Computed values

Pd$_{10}$SeS$_{7}$ [P1, no. 1] was studied in r2SCAN, where its V/N equals 17.1 A^3/atom.
Hg$_{5}$S$_{4}$Te [I$\bar{4}$, no. 82] was studied in MACE-MPA-0 (machine-learned potential), where its single-crystal elastic constant C44 equals 20.42 GPa, its ν (Hill average) equals 0.351, its polycrystalline longitudinal sound velocity equals 2.875 km/s, its aggregate shear-wave velocity V$_{S}$ equals 1.377 km/s and its θ$_{D}$ from elastic constants equals 150.0 K.
TlInF$_{6}$ [R$\bar{3}$, no. 148] was studied in HSE06, where its calculated energy band gap equals 4.68 eV.
Within r2SCAN, Ga$_{3}$ZnPt$_{4}$Y$_{2}$ [P$\bar{4}$m2, no. 115] is found to have a 589 nm reflectivity of 61.51 %, a refractive index at a wavelength of 589 nm of 1.901, an optical extinction coefficient at a wavelength of 589 nm of 3.367 and an optical extinction coefficient at a wavelength of 193 nm of 1.816.
Within PET-OMAD-S+D3(BJ) (machine-learned potential), AuS$_{2}$Cl [C222$_{1}$, no. 20] (uniaxial [100] strain of +0.5%) (remark: doubtful: it relaxed to a cell whose proportions differ from the given one's by over 8%) is found to have a strain energy E$_{s}$ of 0.192 meV/atom and a σ (uniaxial, tension positive) of 0.554 GPa.
Within r2SCAN, Sn$_{2}$Pb$_{4}$ZnMgSe$_{4}$S$_{4}$ [Pm, no. 6] (at 4 gigapascals) (remark: doubtful: the gap is so narrow that the bands may be crossed or inverted) is found to have a calculated E$_{g}$^dir of 0.483 eV.
Within LDA, CoIr$_{3}$ [I4/mmm, no. 139] is found to have an electronic DOS in a window of about ±0.2 eV centered on the Fermi energy of 1.229 states/eV per atom, a mean Fermi velocity ⟨v$_{F}$⟩ of 4.229 10⁵ m/s and a highest spin moment of any atom of 0.000 μ_B.
Ni2CuSn [Fm-3m] (+2% uniaxial strain along [110]) was studied in SOGGA11, where its electronic DOS in a window of about ±0.2 eV centered on the Fermi energy equals 0.658 states/eV per atom, its mean Fermi velocity ⟨v$_{F}$⟩ equals 5.189 10⁵ m/s, its strain energy E$_{s}$ equals 0.289 meV/atom and its σ (uniaxial, tension positive) equals 0.174 GPa.
FeRhPt4 [Amm2] was studied in PET-OMat-S (machine-learned potential) (remark: without LO-TO splitting), where its maximum zone-center phonon frequency (no LO-TO splitting) equals 197 cm-1.
U2Hf [P6/mmm] was studied in LAK, where its electronic DOS in a window of about ±0.2 eV centered on the Fermi energy equals 1.692 states/eV per atom and its mean Fermi velocity ⟨v$_{F}$⟩ equals 2.051 10⁵ m/s.
Within mBEEF, LaCu3O4 [Pm-3n] (at 4 GPa) is found to have an electronic DOS in a window of about ±0.4 eV centered on the Fermi energy of 0.400 states/eV per atom.
Within r2SCAN, Au$_{2}$Pd$_{9}$Cr [I4/mmm, no. 139] (I4/mmm atomic arrangement with 67% mixed pairs) (remark: doubtful) is found to have a net spin moment of 0.03 Bohr magnetons per atom.
Within r2SCAN, InNiMg$_{5}$ [P4/mmm, no. 123] ((001) biaxial strain, ε = -0.75%) is found to have a cell parameter a of 4.439 angstrom, a unit-cell edge length c of 7.164 angstrom, a crystallographic density D$_{x}$ of 3.470 g/cc, an average nearest-neighbour interatomic distance of 2.768 angstrom, a shortest center-to-vertex distance in the In coordination polyhedron of 3.095 angstrom and a longest In bond length in the first coordination shell of 3.139 angstrom.
Zn3SiS2F6 [P-3m1] was studied in SCAN+rVV10, where its V/N equals 15.4 A^3/atom.
Within SevenNet-0 (machine-learned potential), CuAgSi4P6 [Cm] is found to have a V/N of 18.8 A^3/atom.
Within HSE12s, CaVCrB6 [Imm2] (+1.6% biaxial strain in the (001) plane) is found to have a calculated energy band gap of 0.00 eV.
TaHfSi [P$\bar{6}$2m, no. 189] was studied in r2SCAN, where its V/N equals 17.5 A^3/atom.
Within PBEsol, Pd$_{8}$PtLi$_{3}$ [R$\bar{3}$m, no. 166] is found to have an electronic DOS in a window of about ±0.4 eV centered on the Fermi energy of 0.698 states/eV per atom, a Hill shear modulus of 42.98 GPa, a Young's modulus (Voigt–Reuss–Hill average) of 115.7 GPa, a single-crystal elastic constant C11 of 193.1 GPa, a single-crystal elastic constant C12 of 82.85 GPa and a single-crystal elastic constant C13 of 82.22 GPa.
Within rev-vdW-DF2, CoMn$_{2}$S$_{2}$O$_{4}$ [Cm, no. 8] (uniaxial [010] strain of -1.6%) is found to have a net spin moment of 0.57 Bohr magnetons per atom.
Al$_{4}$Cr [I4/m, no. 87] was studied in HSE06, where its calculated energy band gap equals 0.00 eV.
NbTaFeO$_{6}$ [Cm, no. 8] (parallel spin alignment) was studied in HSE06, where its highest spin moment of any atom equals 3.687 μ_B.
Pd$_{6}$MnTa [P4/mmm, no. 123] (at 15 gigapascals) was studied in PBEsol+DMFT, where its max. long-lived d moment (PM state) equals 4.057 μ_B and its instantaneous d-shell moment (maximum over sites) equals 4.136 μ_B.
Au2NbSe [R-3m] was studied in PBEsol, where its single-crystal elastic constant C13 equals 122.0 GPa, its single-crystal elastic constant C33 equals 135.0 GPa, its single-crystal elastic constant C44 equals 58.12 GPa, its ν (Hill average) equals 0.414, its polycrystalline longitudinal sound velocity equals 3.636 km/s and its aggregate shear-wave velocity V$_{S}$ equals 1.393 km/s.
Within HSE06, cesium hexafluorobromate [R$\bar{3}$m, no. 166] (lattice parameters set to CsClF$_{6}$ values) is found to have an E$_{onset}$ (α = 10 μm⁻¹) of 5.263 eV, a 589 nm reflectivity of 5.840 %, a refractive index at a wavelength of 589 nm of 1.637, an optical extinction coefficient at a wavelength of 589 nm of 0.000, a refractive index at a wavelength of 193 nm of 1.043 and an optical extinction coefficient at a wavelength of 193 nm of 0.001.
C$_{5}$H$_{5}$BrClN [Pca2$_{1}$, no. 29] (at 1.5 gigapascals) was studied in HISS, where its average electron effective mass equals 2.38 m_e.
When C8H6O4S2W (P-1) at ambient pressure is measured, the volume is 13.60 Å³/atom (100 K, diffraction). C8H6O4S2W [P-1] (at 1 GPa) was studied in HSE06+D3, where its V/N equals 12.5 A^3/atom.
Within LDA, MoCs$_{2}$F$_{5}$ [P4/mmm, no. 123] is found to have a net spin moment of 0.00 Bohr magnetons per atom.
RhHfLiGe [F$\bar{4}$3m, no. 216] was studied in WC, where its E$_{f}$ equals -0.74 eV/atom.
CrMnB$_{8}$ [P2/m, no. 10] was studied in PBEsol, where its electronic DOS in a window of about ±0.2 eV centered on the Fermi energy equals 0.225 states/eV per atom, its spin polarisation in the vicinity of the Fermi level equals 40.13 %, its Hill shear modulus equals 261.0 GPa, its Young's modulus (Voigt–Reuss–Hill average) equals 599.3 GPa, its highest spin moment of any atom equals 0.524 μ_B and its ν (Hill average) equals 0.148.
Within HSE06, Ni$_{2}$PdLu$_{3}$ [P4/mmm, no. 123] ((100) biaxial strain, ε = +1%) is found to have a V/N of 19.1 A^3/atom.
Cd4SnSiO8 [P2/m] was studied in MACE-MPA-0 (machine-learned potential), where its K$_{0}$ equals 139 GPa.
Within HISS, Sc4SbTe4 [C2/m] (+1% uniaxial strain along [001]) is found to have a calculated energy band gap of 0.00 eV.